DFT results

When Na2V2Br5Cl (Amm2) is calculated with vdW-DF2 (remark: not the ground state), the mean atomic volume is 31.0 Å^3/atom.

We ran MACE-MPA-0 (machine-learned potential) on Ti4TaV3Mn2 (Amm2) and found that its mean atomic volume is 14.4 Å^3/atom.

When Ga3In2Bi3Sb2 (C2) is calculated with HSE06, the mean atomic volume is 33.1 Å^3/atom.

When TaAu (Cmcm) is calculated with HSE12s, the mean atomic volume is 17.4 Å^3/atom.

When kesterite-type Cu2NiSnS4 is calculated with PBEsol, the mean atomic volume is 18.4 Å^3/atom.

When Sc2HfAu (P4/mmm) is calculated with HSE06, the mean atomic volume is 21.6 Å^3/atom.

We ran SevenNet-0 (machine-learned potential) on orthorhombic NiGe (uniaxial strain ∥ [010]: -1.5%) and found that its mean atomic volume is 13.6 Å^3/atom. Experimentally, unstrained NiGe (Pnma) has a volume of 13.40 Å³/atom (diffraction).

When ZrNbAlC (P63mc) is calculated with TPSS, the mean atomic volume is 15.8 Å^3/atom.

When La6Cu3Ni (Amm2) (uniaxial strain ∥ [010]: -0.5%) is calculated with HSE06, the mean atomic volume is 27.3 Å^3/atom.

We ran HSE06 on Cd2Nb2S7 (C2/m) and found that its mean atomic volume is 27.2 Å^3/atom.

When Cd2Hg5Te7 (R3m) is calculated with PBEsol, the mean atomic volume is 34.4 Å^3/atom.

When InAl3P2As2 (R3m) (at 6 GPa) is calculated with LDA, the mean atomic volume is 20.9 Å^3/atom.

When delafossite AgAlO2 (R-3m) is calculated with LDA, the mean atomic volume is 10.6 Å^3/atom. As measured, AgAlO2 (P63/mmc) has a volume of 11.09 Å³/atom (diffraction).

When Ni2InSn (P4/mmm) is calculated with r²SCAN, the mean atomic volume is 15.3 Å^3/atom.

When MgZnO2 (Pmmn) (pressurized to 8 GPa) is calculated with vdW-DF-C09, the mean atomic volume is 9.2 Å^3/atom.

We ran PBEsol on CaCd2ZnSe4 (R3m) (at 2 GPa) and found that its mean atomic volume is 26.9 Å^3/atom.